DFT results

rhombohedral BiAlO3 by HSE06 -> calculated least direct gap 4.08 eV
Ca1 O3 Ti1 in Amm2 by HSE06 -> calculated least direct gap 4.16 eV, density 4.01 g/cm³ [experimental value: Ca1 O3 Ti1 (Pnma): density 4.1 g/cm³ (293 K); Ca1 O3 Ti1 (orthorhombic perovskite, Pnma): smallest direct gap 3.5 eV (Gamma-Gamma, approximate)]
Ba1 H6 Li2 Sr1 in Fm-3m by HSE06 -> calculated least direct gap 3.07 eV, density 3.44 g/cm³, energy above competing phases 7 meV/atom
FeTi2O5 in C2/c by HSE06 -> calculated least direct gap 1.89 eV
ordered GeTe0.5Se0.5 in R-3m by HSE06 -> calculated least direct gap 0.49 eV, calculated band gap with spin-orbit coupling 0.38 eV
chalcopyrite CdSiAs2 by HSE06 -> calculated least direct gap 1.52 eV [experimental value: band gap 1.55 eV (chalcopyrite, at Γ)]
Cu7PS6 in P213 by HSE06 -> calculated least direct gap 2.08 eV, density 4.85 g/cm³, energy above competing phases 24 meV/atom
monazite-type YPO4 by HSE06 -> calculated least direct gap 7.63 eV, calculated band gap with spin-orbit coupling 7.62 eV [experimental value: YPO4 (I41/amd): optical gap 8.55 eV (powder, 7 K, exciton peak in VUV luminescence excitation spectrum)]